Simulation summary

| formula | symmetry | system | experiment | functional | remark | result |
|---|---|---|---|---|---|---|
| NbRuP | Pnma, No. 62 | (1 0 1) surface plane | - | r²SCAN | - | work function 3.98 eV |
| YMn2Si2 | I4/mmm, No. 139 | - | ordered moment = 2.4 μB (for Mn, 80 K, neutron powder diffraction) | r²SCAN | - | largest atomic moment 2.37 μB; magnetisation 0.00 T; size of the spin polarisation at Fermi level 0.00 %; lead of parallel spins over the best other order -28 meV per magnetic atom |
| Sr2MgH6 | P-3m1, No. 164 | (01-11) surface plane | - | r²SCAN | - | surface energy 0.53 J/m² |
| TaW8 | I4/mmm, No. 139 | - | - | r²SCAN | - | formation energy -0.05 eV per atom |
| Ti3PbC2 | P63/mmc | no spin | - | r²SCAN | - | density 7.58 g/cm³; cohesive energy 6.16 eV/atom; states at Fermi level 0.343 per eV per atom |
| LaPdIn4 | Cmcm, No. 63 | - | - | r2SCAN+rVV10 | - | shear modulus 34 GPa; Young's modulus 89 GPa |
| tetragonal KN3 | I4/mcm | - | bulk modulus = 18.6 GPa (powder, X-ray equation of state) | r2SCAN+rVV10 | - | bulk modulus 27 GPa |
| Ni2GaSbO6 | R3, No. 146 | (0001) surface plane | - | r²SCAN | - | surface energy 1.15 J/m² |
| 3R-AgScO2 | - | - | - | HSE06 | - | calculated least direct gap 4.16 eV; density 5.54 g/cm³; energy above competing phases -28 meV/atom |
| Ni5GaAl2 | Cmmm, No. 65 | (1 1 0) surface plane, spin polarization neglected | - | r²SCAN | - | surface energy 2.08 J/m² |
| Sc6Fe2Tl | Immm, No. 71 | - | - | r²SCAN | - | density 5.14 g/cm³; energy above competing phases 45 meV/atom; cohesive energy 4.09 eV/atom; states at Fermi level 0.70 per eV per atom |
| MnAs2O6 | P-31m, No. 162 | - | - | HSE06 | - | calculated band gap 3.65 eV |
| Ba8Sr7Bi8In8IrO48 | P1, No. 1 | (0 1 0) surface plane | - | PBEsol | - | surface energy 0.86 J/m² |
| Al2GeO5 | Cmcm, No. 63 | - | - | HSE06 | - | net magnetic moment 0.00 μB per atom |
| TiNb2Mo | Immm | - | - | r²SCAN | - | elongation of the equilibrium shape 1.01; flatness of the equilibrium shape 1.04; share of the equilibrium shape on its main form of face 36 %; mean surface energy of the equilibrium shape 2.39 J/m²; formation energy of a 5 nm particle 0.257 eV per atom; sphericity of the equilibrium shape 0.97 |
| Ga2V3O8 | C2/c | - | - | r2SCAN+U | - | density 4.98 g/cm³; energy above competing phases 27 meV/atom |
| Ba3LaO4 | C2/m, No. 12 | neutral V_{O} defect | - | r²SCAN | - | change of the net moment by a vacancy 0.00 μB |
| Ba16LaSc7Mo8O48 | I4/mmm, No. 139 | - | - | r2SCAN+U | - | density 6.18 g/cm³; energy above competing phases 10 meV/atom |
| ScTeBr | Pmmn | - | - | rev-vdW-DF2 | - | formation energy -1.46 eV per atom |
| Y2CoSn6 | Cmmm, No. 65 | (1 3 0) surface plane, spin polarization neglected | - | r²SCAN | - | work function 4.33 eV |
| NaCd11(CN2)12 | C2/m, No. 12 | - | - | B3LYP | - | density 4.36 g/cm³; energy above competing phases 116 meV/atom |
| HgZnO2 | C2/c | - | - | r²SCAN | - | calculated band gap 1.53 eV |
| PbTe3 | P-421m, No. 113 | - | - | HSE06+D3 | - | calculated band gap 0.17 eV |
| Hg3SeS2 | Cc, No. 9 | - | - | r2SCAN+rVV10 | - | volume 26.7 Å³ per atom |
| Ru11IrO48 | C2, No. 5 | - | - | r2SCAN+rVV10 | the magnetic order is undecided | net magnetic moment 0.02 μB per atom |
| Nb2Ir | P42/mnm | - | - | r2SCAN+rVV10 | - | shear modulus 112 GPa; Young's modulus 293 GPa |
| CaNi4Ga8 | I4/mmm, No. 139 | - | - | r²SCAN | - | volume 14.2 Å³ per atom |
| CdZn2Se3 | Cc, No. 9 | (0 1 0) surface plane | - | r2SCAN+rVV10 | - | ionization potential 5.92 eV |
| Sr5Au2O8 | I4/mmm, No. 139 | - | - | r2SCANh | - | calculated band gap 2.65 eV |
| Mn3Pd5 | Cmmm | (221) surface | - | r²SCAN | - | adsorption energy of CO by r2SCAN -1.833 eV |
| HfTa2N | P4/nmm, No. 129 | (1 1 0) surface plane | - | r²SCAN | - | surface energy 2.21 J/m² |
| La5Te7 | P-1, No. 2 | (2 -1 1) surface plane | - | r2SCAN+rVV10 | - | work function 3.54 eV |